With DFT-LDA, we obtain for SnCoMg2 (P6_3/mmc, #194) a density of states within about 0.2 eV of the Fermi energy of 0.566 states/eV per atom.

With r²SCAN, we obtain for Ti3W2C5 (R-3m, #166) a density of states within about 0.2 eV of the Fermi energy of 0.276 states/eV per atom.

Calculations on Ti2FeSi2 (C2/m, #12) (under biaxial strain of -3% in the (001) plane) with mBEEF yield a density of states within about 0.2 eV of the Fermi energy of 0.462 states/eV per atom, a strain energy Es of 31.36 meV per atom and a ⟨σ∥⟩ (tension positive) of -12.41 GPa.

With AM05, we obtain for rutile-type tungsten dioxide a density of states within about 0.2 eV of the Fermi energy of 0.293 states/eV per atom.

Calculations on TiOBr (Pmmn) with rVV10 yield a density of states within about 0.2 eV of the Fermi energy of 0.604 states/eV per atom.

With DFT-LDA, we obtain for InCuPdTi (F-43m, #216) a density of states within about 0.2 eV of the Fermi energy of 0.483 states/eV per atom and a mean carrier speed at the Fermi energy of 3.319 10⁵ m/s.

With r²SCAN, we obtain for CoIrFe4Ge2 (P-4m2, #115) a density of states within about 0.2 eV of the Fermi energy of 0.591 states/eV per atom, a spin polarization around the Fermi energy of -30.72 % and a maximum spin magnetic moment on a single atom of 2.936 μB.

Calculations on SnPTe3 (P2_1/m, #11) (lattice fixed to that of SnAsTe3) with r²SCAN yield a density of states within about 0.2 eV of the Fermi energy of 0.429 states/eV per atom.

With rev-vdW-DF2, we obtain for ordered ReOBr0.5Cl1.5 (C2, #5) a density of states within about 0.2 eV of the Fermi energy of 0.627 states/eV per atom.

Calculations on Ti3CrAl2C2 (P3m1) with rSCAN (remark: doubtful: the average over energy may be far from the value at the Fermi level itself, and can even change the other way) yield a density of states within about 0.2 eV of the Fermi energy of 0.425 states/eV per atom.

With DFT-LDA, we obtain for Hf3Pb (Pm-3n) a density of states within about 0.2 eV of the Fermi energy of 1.265 states/eV per atom.

Calculations on W2TaC (Cmmm, #65) with r²SCAN yield a density of states within about 0.2 eV of the Fermi energy of 0.612 states/eV per atom and a mean carrier speed at the Fermi energy of 3.580 10⁵ m/s.

With GGA-PBEsol, we obtain for Al3Co4Ge (Pmmm, #47) (-3% uniaxial deformation along [001], cell otherwise fixed) a density of states within about 0.2 eV of the Fermi energy of 0.567 states/eV per atom, a spin polarization around the Fermi energy of 36.05 %, a maximum spin magnetic moment on a single atom of 0.370 μB, a magneto-crystalline anisotropy energy per atom (positive values indicate an easy axis) of 0.000 meV per atom, a magnetocrystalline anisotropy energy per unit volume (positive values favor an easy axis) of 0.004 MJ/m³ and an orbital contribution to the magnetic moment of the most magnetic element of 0.013 μB.

With MN15-L, we obtain for Ge2Ga2Te5 (P-3m1) a density of states within about 0.2 eV of the Fermi energy of 0.323 states/eV per atom.

Calculations on vanadium digermanide (P6_222, #180) with DFT-LDA (remark: doubtful: the average over energy may be far from the value at the Fermi level itself, and can even change the other way) yield a density of states within about 0.2 eV of the Fermi energy of 0.619 states/eV per atom.

Calculations on Cr3NbC4 (Pm-3m, #221) with GGA-PBEsol yield a density of states within about 0.2 eV of the Fermi energy of 0.964 states/eV per atom, a spin polarization around the Fermi energy of 46.37 %, a shear modulus (VRH average) of 139.4 GPa, a Young's modulus (Voigt–Reuss–Hill average) of 350.4 GPa, an elastic stiffness c11 of 512.3 GPa and an elastic stiffness c12 of 104.2 GPa.

Calculations on InNbTaB (P-3m1, #164) with GGA-PBEsol yield a density of states within about 0.2 eV of the Fermi energy of 0.253 states/eV per atom, a shear modulus (VRH average) of 97.36 GPa, a Young's modulus (Voigt–Reuss–Hill average) of 243.8 GPa, an elastic stiffness c11 of 282.6 GPa, an elastic stiffness c12 of 110.8 GPa and an elastic stiffness c13 of 103.2 GPa.

Calculations on ordered CoS0.25Te0.75 (P4mm, #99) with vdW-DF-cx yield a density of states within about 0.2 eV of the Fermi energy of 1.098 states/eV per atom.

With SG4, we obtain for A15 NiV3 (-1% strain applied along the [111] axis) a density of states within about 0.2 eV of the Fermi energy of 1.473 states/eV per atom, a strain energy Es of 0.905 meV per atom and an axial stress under uniaxial loading (tensile positive) of -2.259 GPa.

With GGA-PBEsol, we obtain for AgNi6Rh (P4/mmm, #123) (lattice fixed to that of RhNi6Cu) a density of states within about 0.2 eV of the Fermi energy of 1.414 states/eV per atom, a spin polarization around the Fermi energy of -46.65 % and a maximum spin magnetic moment on a single atom of 0.717 μB.

With HSE, we obtain for AuNi3C (Pm-3m, #221) (lattice fixed to that of Ni3AuO) a density of states within about 0.2 eV of the Fermi energy of 0.231 states/eV per atom, a spin polarization around the Fermi energy of 27.28 % and a maximum spin magnetic moment on a single atom of 0.328 μB.

Calculations on CsCl-type uranium antimonide with GGA-PBEsol yield a density of states within about 0.2 eV of the Fermi energy of 2.452 states/eV per atom, a mean carrier speed at the Fermi energy of 1.188 10⁵ m/s, a spin polarization around the Fermi energy of 82.26 %, a shear modulus (VRH average) of 30.67 GPa, a Young's modulus (Voigt–Reuss–Hill average) of 82.98 GPa and a maximum spin magnetic moment on a single atom of 2.321 μB. Experimentally, USb (Fm-3m) has an ordered moment of 2.8 μB (for U).

With AM05, we obtain for Au2GeSe3 (Imm2, #44) a density of states within about 0.2 eV of the Fermi energy of 0.385 states/eV per atom.

Calculations on Sn3S2Te4 (P3m1) with mBEEF yield a density of states within about 0.2 eV of the Fermi energy of 0.298 states/eV per atom.